Simulation summary

r²SCAN+D3(BJ)-ATM predicts that the (11-20) surface of Cu2AlGaO4 in P-3m1 (4.4 Å film) has an electron affinity (EA) of 3.51 eV. PBEsol gives the (11-20) face of Ga2CO in No. 160 (film thickness 8.2 Å) an electron affinity (EA) of 4.94 eV. AM05 gives the (11-20) face of SbAs in No. 160 (film thickness 8.1 Å) an electron affinity (EA) of 4.38 eV. PBE+D3(BJ) predicts that the (10-10) face of AlInO3 in No. 194 (film thickness 8.5 Å) has an electron affinity (EA) of 4.29 eV. PBE+D3 predicts that the (10-11) face of hexagonal La2O3 in No. 164 (film thickness 8.9 Å) has an electron affinity (EA) of 0.88 eV. As measured, La2O3 (P-3m1) has an electron affinity of 1.9 eV. optB86b-vdW gives a freestanding sheet of SnGeSSe in No. 6 (4-layer) (remark: doubtful) an electron affinity (EA) of 4.40 eV. HSE06 predicts that a freestanding sheet of MoWTeS3 (remark: doubtful) has an electron affinity (EA) of 3.40 eV. PBEsol gives the (010) face of PbSO3 in No. 11 (film thickness 8.0 Å) an electron affinity (EA) of 3.48 eV. r²SCAN+D3(BJ) predicts that the (010) face of AlIn2P3 in No. 9 (film thickness 3.5 Å) has an electron affinity (EA) of 3.18 eV. PBE gives the (11-20) face of BiTlSeTe in No. 160 (film thickness 4.4 Å) an electron affinity (EA) of 3.38 eV. PBEsol predicts that the (11-20) surface of GaInAsSb in P3m1 (8.7 Å film) has an electron affinity (EA) of 3.85 eV. PBE gives a sheet of Hf3ZrSe6S2 an electron affinity (EA) of 5.11 eV. r2SCAN gives the (11-20) face of LuNaS2 in No. 166 (film thickness 3.9 Å) an electron affinity (EA) of 2.43 eV. PBEsol predicts that the (001) face of alpha-cristobalite GeO2 in No. 92 (film thickness 9.0 Å) has an electron affinity (EA) of 5.92 eV. LDA predicts that the (11-20) face of InBAs2 in No. 160 (film thickness 3.8 Å) has an electron affinity (EA) of 4.38 eV. PBEsol predicts that the (001) surface of PtPdSe4 in P21/c (8.9 Å film) has an electron affinity (EA) of 4.50 eV. PBE predicts that the (110) face of zircon-type HfSiO4 (film thickness 7.0 Å) has an electron affinity (EA) of 3.61 eV. LDA gives a freestanding sheet of Ga2In2TeSe3 (remark: doubtful) an electron affinity (EA) of 4.36 eV. PBEsol gives the (110) face of chalcopyrite InCuSe2 (film thickness 6.1 Å) an electron affinity (EA) of 4.53 eV. Measurements on InCuSe2 (I-42d) find an electron affinity of 4.58 eV. PBE predicts that the (010) face of HgCdMg2Te4 in No. 8 (film thickness 4.7 Å) has an electron affinity (EA) of 3.52 eV. PBEsol gives the (001) face of monoclinic HfO2 (film thickness 5.2 Å) an electron affinity (EA) of 2.89 eV. When HfO2 (phase not stated) is measured, the electron affinity is 2.5 eV. PBE predicts that the (11-20) face of InBP2 in No. 160 (film thickness 7.4 Å) has an electron affinity (EA) of 4.38 eV. PBEsol gives the (100) face of Ga5NP3As in No. 44 (film thickness 7.5 Å) an electron affinity (EA) of 4.51 eV. PBE0@PBE predicts that the (11-20) face of ferroelectric TaLiO3 in No. 161 (film thickness 10.3 Å) has an electron affinity (EA) of 2.41 eV. PBEsol predicts that the (100) surface of In2AlAs3 in Imm2 (4.2 Å film) has an electron affinity (EA) of 3.67 eV. r2SCAN gives the (11-20) face of GaAl2P2As in No. 156 (film thickness 7.8 Å) an electron affinity (EA) of 4.17 eV. PW91 gives the (001) face of SnS2 in No. 227 (film thickness 13.2 Å) an electron affinity (EA) of 5.22 eV. In experiments on SnS2 (2H polytype, hexagonal layered, P-3m1), the electron affinity is 4.16 eV (single crystal, (001) face, 300 K, IPES and XPS secondary electron cut-off). LAK gives the (11-20) face of ordered CdSe0.5Te0.5 in No. 156 (film thickness 8.9 Å) an electron affinity (EA) of 3.82 eV. LDA predicts that a freestanding sheet of Si3H in No. 164 (thickness 1 layer) has an electron affinity (EA) of 3.97 eV. LDA gives the (010) face of TlAgSe in No. 62 (film thickness 11.5 Å) an electron affinity (EA) of 4.14 eV. PBEsol predicts that the (001) face of B1 LiCl (film thickness 7.6 Å) has an electron affinity (EA) of 1.20 eV. rev-vdW-DF2 gives a freestanding sheet of Sn4SSe2Te in No. 6 (thickness 1 layer) an electron affinity (EA) of 3.67 eV.